Formula; Symmetry; Theory; Result; lab value
ordered Cd₀.₇₅Zn₀.₂₅Te; I4̄2m, no. 121; HSE06 hybrid DFT; calculated least direct gap 1.71 eV; -
Mg(SeCN)₂; C2/m, no. 12; HSE06 hybrid DFT; calculated least direct gap 4.90 eV; -
Li₃BiBr₆; R3, no. 146; r2SCAN meta-GGA; calculated least direct gap 3.83 eV; -
Sc₂S₃; Fddd, no. 70; HSE06 hybrid DFT; "calculated least direct gap 2.04 eV; density 2.90 g/cm³; energy above competing phases -142 meV/atom"; band gap = 2.78 eV, density = 2.91 g/cm³
Li2BaGeSe4; I-42m; HSE06 hybrid DFT; "calculated least direct gap 2.30 eV; density 4.34 g/cm³; energy above competing phases -22 meV/atom"; band gap = 2.4 eV (tetragonal), density = 4.431 g/cm³ (tetragonal, calculated from X-ray cell)
Ba₂BeTiO₅; Imm2, no. 44; HSE06 hybrid DFT; calculated least direct gap 3.56 eV; -
Tl2CdSnSe4; I-42m; HSE06 hybrid DFT; calculated least direct gap 1.23 eV; band gap = 1.39 eV (optical)
Li5NbO5; C2/m; HSE06 hybrid DFT; calculated least direct gap 4.77 eV; -